DFT results

| Formula | Symmetry | System | measured | Functional | Remark | Volume per atom [A^3/atom] |
|---|---|---|---|---|---|---|
| TaWIr<sub>3</sub>Co<sub>3</sub> | Amm2, No. 38 | - | - | r2SCAN meta-GGA | - | 13.4 |
| Sc8C4S2TeSe | Imm2 | - | - | r2SCAN meta-GGA | - | 16.3 |
| Sr<sub>2</sub>La<sub>2</sub>NiW<sub>2</sub>O<sub>12</sub> | R-3m, No. 166 | pressure: 10 GPa | - | r2SCAN meta-GGA | - | 11.8 |
| ordered SrS<sub>0.25</sub>Se<sub>0.75</sub> | Cmmm, No. 65 | - | - | r2SCAN meta-GGA | - | 30.1 |
| Ba<sub>3</sub>ZrTi<sub>2</sub>O<sub>9</sub> | Amm2, No. 38 | - | - | rigid-ion Morse (force field) | - | 13.5 |
| B2 VRu | - | - | volume = 13.50 Å³/atom (diffraction) | DFT (PBEsol) | - | 13.1 |
| Cd<sub>3</sub>ZnSSe<sub>3</sub> | P3m1, No. 156 | - | - | Stillinger-Weber (force field) | - | 25.5 |
| Y<sub>2</sub>Cu<sub>4</sub>As<sub>5</sub> | I4/mmm, No. 139 | - | - | HSE06 hybrid DFT | - | 17.8 |
| CrAl<sub>12</sub> | Im-3, No. 204 | - | - | DFT (PBEsol) | - | 16.0 |
| Ca<sub>2</sub>ZnNSb | P2<sub>1</sub>/m, No. 11 | biaxially strained by +0.5% in the (100) plane | - | PET-OMAD-S (machine-learned potential) | - | 21.4 |
| Pt4Cu5Al3 | P3m1 | - | - | EAM (force field) | - | 13.1 |
| Ba5As3 | P63/mcm | +3% biaxial strain in the (0001) plane | - | r2SCAN meta-GGA | - | 39.0 |
| Ge<sub>3</sub>Si<sub>2</sub>C<sub>3</sub> | Fmm2, No. 42 | - | - | vdW-DF2 | - | 14.9 |
| K2CAs2 | I4/mmm | - | - | DFT (PBEsol) | doubtful | 40.1 |
| TiIr<sub>7</sub> | Fm-3m, No. 225 | - | - | HSEsol | - | 13.8 |
| CoPt<sub>3</sub>Ni<sub>2</sub>V<sub>3</sub> | Imm2, No. 44 | - | - | DFT (PBEsol) | - | 13.3 |
| vanadium monotelluride | Cmcm, No. 63 | - | VTe (P63/mmc): volume = 20.61 Å³/atom (diffraction) | DFT (PBEsol) | - | 20.6 |
| Be<sub>2</sub>ZnCd<sub>2</sub>SSe<sub>4</sub> | Cm, No. 8 | P1 atomic arrangement with 50% mixed pairs | - | PET-MAD-S 1.6 (machine-learned potential) | - | 21.9 |
| chromium sulfide chloride | Pmmn, No. 59 | - | - | rev-vdW-DF2 | - | 19.8 |
| ordered W<sub>0.6</sub>Mo<sub>0.4</sub> | Fmmm, No. 69 | -1.5% strain applied along the [001] axis | - | r2SCAN meta-GGA | - | 15.8 |
| TaNbInB | P-3m1 | - | - | r2SCAN meta-GGA | - | 16.4 |
| LaAlF6 | Fm-3m | -2% uniaxial strain along [110] | - | HSE06 hybrid DFT | - | 17.7 |
| GaAl7P2As6 | Pm | - | - | PET-OMAD-S (machine-learned potential) | - | 22.2 |
| InNiGaF<sub>6</sub> | P312, No. 149 | - | - | r2SCAN meta-GGA | - | 15.7 |